cubic La3TiO (space group Pm-3m, #221) by PBEsol → max. atomic moment 1.12 μ_B, saturation magnetization 0.00 T, absolute spin polarisation at the Fermi level 0.00 %, energy gain of the FM state over the most stable alternative spin configuration -17 meV per magnetic atom
triclinic BaCaGdBiO6 (space group P-1, #2) by r²SCAN (remark: the magnetic order is undecided) → max. atomic moment 6.82 μ_B, saturation magnetization 0.00 T, energy gain of the FM state over the most stable alternative spin configuration 0.0 meV per magnetic atom
orthorhombic EuRhIn (space group Pnma, #62) by r²SCAN → max. atomic moment 6.75 μ_B, saturation magnetization 1.20 T, absolute spin polarisation at the Fermi level 42 %, energy gain of the FM state over the most stable alternative spin configuration 7 meV per magnetic atom [experimental value: saturation moment per atom 2.233 μB (4 K, magnetisation at 5.5 T)]
Sr3CuZr4(AsO4)8 (space group P1) by PBEsol (remark: the magnetic order is undecided) → max. atomic moment 0.60 μ_B, saturation magnetization 0.02 T, energy gain of the FM state over the most stable alternative spin configuration 0.0 meV per magnetic atom
cubic Ti6Al2C (space group Fm-3m, #225) by OFR2 (remark: the magnetic order is undecided) → max. atomic moment 0.18 μ_B, saturation magnetization 0.17 T, absolute spin polarisation at the Fermi level 77 %
triclinic Ba24CrHf5O36 (space group P-1, #2) by r²SCAN (remark: the magnetic order is undecided) → max. atomic moment 1.70 μ_B, saturation magnetization 0.02 T, energy gain of the FM state over the most stable alternative spin configuration 0.0 meV per magnetic atom
VB2O4 (space group C2/c) by HSE06 → max. atomic moment 2.18 μ_B, saturation magnetization 0.00 T, energy gain of the FM state over the most stable alternative spin configuration -246 meV per magnetic atom
Sr3Fe2TeO9 (space group P-3m1) by r²SCAN → max. atomic moment 3.69 μ_B, saturation magnetization 0.00 T, energy gain of the FM state over the most stable alternative spin configuration -337 meV per magnetic atom
rhombohedral GdPt5Sb (space group R-3, #148) by r²SCAN (remark: the magnetic order is undecided) → max. atomic moment 7.03 μ_B, saturation magnetization 0.63 T, absolute spin polarisation at the Fermi level 8 %, energy gain of the FM state over the most stable alternative spin configuration 1 meV per magnetic atom
triclinic CuNiSe2 (space group P-1, #2) by r²SCAN (remark: the magnetic order is undecided) → max. atomic moment 0.60 μ_B, saturation magnetization 0.00 T, absolute spin polarisation at the Fermi level 0.00 %, energy gain of the FM state over the most stable alternative spin configuration -6 meV per magnetic atom
BaCa2Zn (space group P4mm) by r²SCAN → max. atomic moment 0.06 μ_B, saturation magnetization 0.00 T, absolute spin polarisation at the Fermi level 31 %, energy gain of the FM state over the most stable alternative spin configuration 20 meV per magnetic atom
triclinic Sr12Co5SnSi12O42 (space group P1, #1) by r2SCAN+U (remark: the magnetic order is undecided) → max. atomic moment 2.52 μ_B, saturation magnetization 0.03 T, energy gain of the FM state over the most stable alternative spin configuration -2 meV per magnetic atom
tetragonal V2Pd3 (space group I4/mmm, #139) by r²SCAN → max. atomic moment 1.73 μ_B, saturation magnetization 0.00 T, absolute spin polarisation at the Fermi level 0.00 %, energy gain of the FM state over the most stable alternative spin configuration -98 meV per magnetic atom
orthorhombic Fe2Rh5Ge (space group Pbam, #55) by r²SCAN → max. atomic moment 3.44 μ_B, saturation magnetization 1.07 T, absolute spin polarisation at the Fermi level 5 %, energy gain of the FM state over the most stable alternative spin configuration 71 meV per magnetic atom
trigonal Fe3Al2Si (space group P-3m1, #164) by r²SCAN (remark: the magnetic order is undecided) → max. atomic moment 1.12 μ_B, saturation magnetization 0.00 T, absolute spin polarisation at the Fermi level 0.00 %, energy gain of the FM state over the most stable alternative spin configuration -2 meV per magnetic atom
tetragonal Ti2NbBi (space group P42/mmc, #131) by r²SCAN → max. atomic moment 0.62 μ_B, saturation magnetization 0.27 T, absolute spin polarisation at the Fermi level 37 %, energy gain of the FM state over the most stable alternative spin configuration 14 meV per magnetic atom
monoclinic Mn5Co4Al9 (space group C2/m, #12) by r²SCAN → max. atomic moment 3.04 μ_B, saturation magnetization 0.66 T, absolute spin polarisation at the Fermi level 13 %, energy gain of the FM state over the most stable alternative spin configuration 7.4 meV per magnetic atom
cubic Fe3AuN (space group Pm-3m, #221) by r²SCAN → max. atomic moment 2.58 μ_B, saturation magnetization 1.62 T, absolute spin polarisation at the Fermi level 71 %, energy gain of the FM state over the most stable alternative spin configuration 10 meV per magnetic atom
orthorhombic MnFe6Al5 (space group Cmmm, #65) by r²SCAN → max. atomic moment 3.16 μ_B, saturation magnetization 0.00 T, absolute spin polarisation at the Fermi level 0.00 %, energy gain of the FM state over the most stable alternative spin configuration -18 meV per magnetic atom
tetragonal MnAl2 (space group P4/mmm, #123) by r²SCAN → max. atomic moment 2.52 μ_B, saturation magnetization 0.00 T, absolute spin polarisation at the Fermi level 0.00 %, energy gain of the FM state over the most stable alternative spin configuration -27 meV per magnetic atom
HfMn3 (space group P3m1) by r²SCAN → max. atomic moment 3.97 μ_B, saturation magnetization 0.00 T, absolute spin polarisation at the Fermi level 0.00 %, energy gain of the FM state over the most stable alternative spin configuration -219 meV per magnetic atom
orthorhombic MgNiIr (space group Imma, #74) by r²SCAN (remark: the magnetic order is undecided) → max. atomic moment 0.05 μ_B, saturation magnetization 0.02 T, absolute spin polarisation at the Fermi level 0.00 %, energy gain of the FM state over the most stable alternative spin configuration 0.0 meV per magnetic atom
rhombohedral Mg15PdSi8O32 (space group R-3m, #166) by r2SCAN0 (remark: the magnetic order is undecided) → max. atomic moment 1.36 μ_B, saturation magnetization 0.04 T
orthorhombic Li18AgTa17O36 (space group Amm2, #38) by r²SCAN → max. atomic moment 0.14 μ_B
LuWO4 (space group P2/c) by r2SCAN+U+rVV10 → max. atomic moment 0.39 μ_B, saturation magnetization 0.00 T, energy gain of the FM state over the most stable alternative spin configuration -2 meV per magnetic atom
FeCo6In3 (space group P21/m) by r²SCAN → max. atomic moment 3.07 μ_B, saturation magnetization 1.02 T, absolute spin polarisation at the Fermi level 25 %, energy gain of the FM state over the most stable alternative spin configuration 14 meV per magnetic atom
Pu4Ru7Ge6 (space group Im-3m) by r²SCAN → max. atomic moment 4.41 μ_B, saturation magnetization 0.68 T, absolute spin polarisation at the Fermi level 11 %, energy gain of the FM state over the most stable alternative spin configuration 24 meV per magnetic atom
hexagonal V5Ge3B (space group P63/mcm, #193) by r²SCAN → max. atomic moment 0.69 μ_B, saturation magnetization 0.00 T, absolute spin polarisation at the Fermi level 0.00 %, energy gain of the FM state over the most stable alternative spin configuration -4 meV per magnetic atom
orthorhombic Ag8Sn3VTe4S8 (space group Fmm2, #42) by r2SCAN+rVV10 → max. atomic moment 1.00 μ_B, saturation magnetization 0.00 T, energy gain of the FM state over the most stable alternative spin configuration -10 meV per magnetic atom
monoclinic Y15MoO18(O2)7 (space group Cm, #8) by r²SCAN (remark: the magnetic order is undecided) → max. atomic moment 0.41 μ_B, saturation magnetization 0.02 T, energy gain of the FM state over the most stable alternative spin configuration 0.0 meV per magnetic atom
rhombohedral Mn4Co11Ge5 (space group R-3m, #166) by r²SCAN → max. atomic moment 3.29 μ_B, saturation magnetization 1.31 T, absolute spin polarisation at the Fermi level 26 %, energy gain of the FM state over the most stable alternative spin configuration 27 meV per magnetic atom
tetragonal TbCoSi (space group P4/nmm, #129) by r²SCAN (remark: 4f moments left out) → max. atomic moment 0.91 μ_B, saturation magnetization 0.00 T, absolute spin polarisation at the Fermi level 0.00 %, energy gain of the FM state over the most stable alternative spin configuration -16 meV per magnetic atom